Q: What does PBE give for SnPbGeSi$_3$N$_8$ (Pm) (biaxial ε$_∥$ = -2%, (001) plane)?
A: The volume is 12.6 Å³/atom.

Q: What does HSE06 give for a two-dimensional (2D) nanosheet of CdCl$_2$ (+1.6% equibiaxial in-plane strain)?
A: The theoretical smallest direct gap is 5.213 eV.

Task: estimate the PET-MAD-S 1.6 (machine-learned potential) result for HfTiC$_2$ (Cmmm) (remark: without LO-TO splitting).
Answer: highest zone-center phonon frequency 652 cm-1

Q: What does LDA give for NaCl-type LiH (uniaxial strain ∥ [111]: -2%)?
A: The volume is 7.3 Å³/atom.
Experiment gives unstrained LiH (Fm-3m) a volume of 8.16 Å³/atom (diffraction).

Task: estimate the GFN1-xTB (tight binding) result for Al$_5$P$_4$As (Imm2) (uniaxial strain ∥ [100]: -3%).
Answer: energy relative to the unstrained cell 6.333 meV/atom and uniaxial stress, positive in tension -3.225 GPa

Q: What does SevenNet-0 (machine-learned potential) give for Pd$_2$Ni$_6$Ge$_7$Si (Pm) (biaxial ε$_∥$ = -0.5%, (001) plane)?
A: The energy relative to the unstrained cell is 0.255 meV/atom and the mean in-plane stress, positive in tension is -0.578 GPa.

Task: estimate the PBE+D2 result for rutile VO2 (P42/mnm).
Answer: density of states within about 0.4 eV of the Fermi level 0.545 states/eV per atom, spin polarisation near the Fermi level 85.59 % and largest spin moment on one atom 0.841 μB

Q: What does PBE give for rock-salt ZnS?
A: The volume is 16.6 Å³/atom.
When ZnS (4-layer polytype, P63mc) is measured, the volume is 19.81 Å³/atom (diffraction).

Q: What does LDA give for BaCd$_2$P$_2$ (P$\bar{3}$m1) (biaxial ε$_∥$ = +1.6%, (0001) plane)?
A: The mean electron effective mass is 0.13 m_e.

Q: What does r2SCAN give for Hf$_4$TiC$_2$N$_3$ (R3m) (uniaxial strain ∥ [0001]: +1.5%)?
A: The density of states within about 0.2 eV of the Fermi level is 0.251 states/eV per atom, the energy relative to the unstrained cell is 3.666 meV/atom and the uniaxial stress, positive in tension is 6.647 GPa.

Q: What does PBEsol give for a two-dimensional (2D) nanosheet of NaBiCl$_4$ (+1% equibiaxial in-plane strain)?
A: The electron affinity is 4.74 eV.

Task: estimate the PBEsol result for anatase TiO2 (I41/amd).
Answer: static dielectric constant 48.6
In the lab, it shows a static permittivity of 31 (anatase, 298 K, at 1 MHz).

Q: What does PBEsol give for MnMoN2 (P-6m2) (at 6 GPa)?
A: The net magnetic moment is 0.00 μB/atom.

Q: What does PBE give for CdS (P6$_3$mc)?
A: The density is 4.609 g/cm³, the mean distance to the nearest neighbour is 2.566 Å, the lattice constant a is 4.192 Å, the lattice constant c is 27.36 Å and the mean distance from the Cd site to its 4 nearest neighbours is 2.566 Å.
When CdS (phase not stated) is measured, the density is 4.82 g/cm³ (single crystal, hexagonal, class 6mm).

Task: estimate the HSE06 result for HfSSe (C2/m) (pressure: 1.5 GPa) (remark: doubtful: the step to a band edge, which was taken from another method's bands, may not hold here).
Answer: theoretical band gap 0.84 eV

Task: estimate the SCAN result for cubic LaH$_3$ (remark: doubtful: the gap is so narrow that the bands may be crossed or inverted).
Answer: theoretical smallest direct gap 0.290 eV
As measured, LaH3 (Fm-3m) has an optical gap of 1.87 eV.

Q: What does HSE06 give for a two-dimensional (2D) nanosheet of VS$_2$ (remark: doubtful: the run may have ended in a false, metastable or unconverged electronic or spin state)?
A: The net magnetic moment is 0.33 μB/atom.

Task: estimate the PBEsol result for InGe (I$\bar{4}$m2).
Answer: formation energy 0.16 eV/atom

Q: What does HSE06@PBE give for Zn4S3Se (Pm) (+1.5% uniaxial strain along [001])?
A: The theoretical smallest direct gap is 2.841 eV.

Task: estimate the PBE result for HfZr$_3$O$_8$ (Amm2).
Answer: theoretical band gap 4.12 eV

Q: What does SevenNet-0 (machine-learned potential) give for VSiC$_2$ (P3m1)?
A: The lowest optical phonon at the zone centre (negative if imaginary) is 62.87 cm⁻¹.

Task: estimate the PBE+D3(BJ)+SOC result for Se (P3$_1$21).
Answer: theoretical smallest direct gap 0.351 eV
Experimentally, Se (P3121) has a smallest direct gap of 1.95 eV (at an unstated temperature).

Task: estimate the PBE result for InBN$_2$ (P3m1).
Answer: density 5.941 g/cm³, mean distance to the nearest neighbour 1.714 Å, lattice constant a 3.082 Å, lattice constant c 5.221 Å and mean distance from the B site to its 4 nearest neighbours 1.759 Å

Task: estimate the PBE result for WMoN$_2$ (P$\bar{3}$m1) ((0001)-plane biaxial strain: +2%, cell clamped out of plane).
Answer: theoretical band gap 0.00 eV

Q: What does PBEsol give for fluorite-type HgF$_2$ (pressure: 10 GPa)?
A: The theoretical smallest direct gap is 0.750 eV.

Q: What does GW (G₀W₀@PBE) give for AsGa$_3$N$_4$ (P3m1)?
A: The theoretical band gap is 0.38 eV.

Q: What does PBE give for Co3O4 (Fd-3m) (+4.5% biaxial strain in the (001) plane) (remark: doubtful)?
A: The density is 6.132 g/cm³, the mean distance to the nearest neighbour is 1.901 Å, the shortest distance from O to its first shell of neighbours is 1.894 Å, the longest distance from O to its first shell of neighbours is 1.964 Å and the strain normal to the (001) plane is -7.855 %.
In experiments on unstrained Co3O4 (cubic, Fd-3m), the density is 6.07 g/cm³ (298 K).

Task: estimate the PBE result for Ag$_3$Sn (Pm$\bar{3}$m).
Answer: density of states within about 0.2 eV of the Fermi level 0.282 states/eV per atom, shear modulus (Hill average) 20.82 GPa, Young's modulus (Hill average) 57.39 GPa, elastic constant C11 98.44 GPa, elastic constant C12 68.52 GPa and elastic constant C44 25.98 GPa
In the lab, Ag3Sn (Pmmn) shows a Young's modulus of 78.9 GPa (nanoindentation).

Task: estimate the SevenNet-0 (machine-learned potential) result for TiSi$_5$N$_8$ (Pm).
Answer: formation energy -1.14 eV/atom

Q: What does SCAN give for 14H-SiC?
A: The theoretical smallest direct gap is 3.337 eV.
Experimentally, SiC (3C, F-43m) has a smallest direct gap of 6.0 eV (298 K).

Task: estimate the PBE result for HfTa$_3$NbC$_5$ (Imm2) ((001)-plane biaxial strain: +1.5%, cell clamped out of plane).
Answer: mean distance to the nearest neighbour 2.260 Å, shortest distance from Nb to its first shell of neighbours 2.266 Å and longest distance from Nb to its first shell of neighbours 2.289 Å

Task: estimate the SevenNet-0 (machine-learned potential) result for SnGeSi2O8 (Pm).
Answer: bulk modulus 245 GPa